Computed values

## TaWCO (No. 156)
PBE results
cell volume per atom: 12.9 A^3/atom

## GaAl2AsSb2 (No. 44), at a pressure of 3 GPa
PET-OMat-S (machine-learned potential) results
remark: without LO-TO splitting
ω_max(Γ): 361 cm-1

## tetragonal KNbO3, -0.75% uniaxial deformation along [110]
HSE06 results
calculated band gap Eg: 2.92 eV

## FeRhPtAl (No. 47), at a pressure of 1.5 GPa
PBEsol results
longest Rh–neighbour distance in the first coordination sphere: 2.819 Å
ΔV/V0: -0.695 %

## CaPbZr2O6 (No. 123)
MACE-MPA-0 (machine-learned potential) results
remark: without LO-TO splitting
ω_max(Γ): 774 cm-1

## TiWAl2 (Pmmm)
PBEsol results
crystallographic density Dx: 7.757 g/cm3
mean nearest-neighbour distance: 2.700 Å
cell parameter a: 2.721 Å
unit-cell parameter b: 4.111 Å
c: 5.468 Å
mean bond length between the W site and its 12 nearest neighbours: 2.779 Å

## Mn2FeCo (No. 71), biaxial ε∥ = +2.4%, (001) plane
LDA results
total magnetic moment per atom: 1.58 Bohr magnetons per atom

## YFe2 (No. 194)
PBEsol results
formation energy: -0.07 eV atom⁻¹

## NiSi2 (Fm-3m), at 4 GPa
GFN1-xTB (tight binding) results
cell volume per atom: 14.4 A^3/atom
expt.: NiSi2 (Fm-3m) at ambient pressure: volume 13.17 Å³/atom (diffraction)

## groutite (HMnO2), Pnma starting geometry
PBEsol results
remark: not the ground state
cell volume per atom: 8.6 A^3/atom
expt.: volume 8.72 Å³/atom (diffraction)

## Cd4CuGaO6 (No. 10), at a pressure of 3 GPa
PBEsol results
cell volume per atom: 11.8 A^3/atom

## Zn6SeSTe4 (No. 143)
r2SCAN results
formation energy: -0.65 eV atom⁻¹

## HfMoN2 (P-3m1)
PET-OMat-S (machine-learned potential) results
frequency of the lowest Γ-point optical mode (negative values denote imaginary frequencies): 135.0 cm-1

## CsNa2CuSe2 (No. 99)
r2SCAN results
calculated band gap Eg: 0.80 eV

## Sr2HfRuO6 (No. 12)
TPSS results
remark: doubtful: it includes the strain energy of another functional's geometry
formation energy: -2.65 eV atom⁻¹

## VW (No. 65), biaxial ε∥ = -1%, (001) plane
MACE-MPA-0 (machine-learned potential) results
cell volume per atom: 14.8 A^3/atom

## NaLiNb2O6 (No. 146), biaxial ε∥ = +1.6%, (11-20) plane
PBE results
cell volume per atom: 12.1 A^3/atom

## ScGa2AlO6 (No. 8)
LDA results
VRH shear modulus G: 74.61 GPa
Young's modulus E in the Hill approximation: 195.8 GPa
Poisson's ratio from the Hill-averaged bulk and shear moduli: 0.312
longitudinal sound speed in the polycrystalline material: 7.475 km/s
vt (polycrystal): 3.908 km/s

## TaPt4S10 (C2/m)
PBE+D3(BJ) results
cell volume per atom: 18.2 A^3/atom

## BaCaHf2O6 (No. 123)
r2SCAN results
remark: doubtful: it includes the strain energy of another functional's geometry
formation energy: -3.65 eV atom⁻¹

## ZnSiN2 (No. 160), biaxial ε∥ = -1.6%, (0001) plane
PET-MAD-S 1.6 (machine-learned potential) results
remark: without LO-TO splitting
ω_max(Γ): 1034 cm-1

## YIn2GaO6 (No. 146), -1% uniaxial deformation along [1-100]
PBE results
cell volume per atom: 12.7 A^3/atom

## Al2AsSb (No. 8), biaxial ε∥ = -1.6%, (100) plane
PBEsol results
longest Sb–neighbour distance in the first coordination sphere: 2.677 Å
εzz (z normal to the (100) plane): 0.908 %

## rhombohedral Sb (R-3m)
PBE results
remark: doubtful
electronic DOS in a window of about ±0.2 eV centered on the Fermi energy: 0.062 states/eV per atom

## Zn2SSe (No. 115), +1.5% biaxial (001) strain at constant perpendicular cell length
CHGNet 0.3.0+D3(BJ) (machine-learned potential) results
energy relative to the unstrained structure: 4.566 meV/atom
⟨σ∥⟩ (tension positive): 2.047 GPa

## MgZnPF (No. 187)
PBEsol results
calculated minimum direct band gap: 0.181 eV

## CuTe, isolated sheet, isotropic in-plane strain of +4.5%
PET-OMat-S (machine-learned potential) results
energy relative to the unstrained structure: 32.28 meV/atom
avg. in-plane σ2D (tension > 0): 3.041 N/m

## HfZrTiN3 (No. 156), biaxial ε∥ = +1%, (0001) plane
PET-OMat-S (machine-learned potential) results
cell volume per atom: 11.3 A^3/atom

## Al2TeSe (R3m)
PBE+D3(BJ) results
remark: doubtful
average high-frequency dielectric constant: 7.742
mean long-wavelength refractive index: 2.783

## InAlN2 (No. 156), +2.25% [1-100] uniaxial strain, lateral dimensions fixed
PBEsol results
remark: doubtful
static εr: 11.4

## Ag3CuIn8 (No. 21), -1.6% uniaxial deformation along [100]
PBE results
remark: doubtful
energy relative to the unstrained structure: 0.649 meV/atom

## B1 InN, with the lattice vectors of ZrN
PBE results
calculated minimum direct band gap: 1.208 eV
expt.: unstrained InN (P63mc): band gap 0.7 eV (approximate)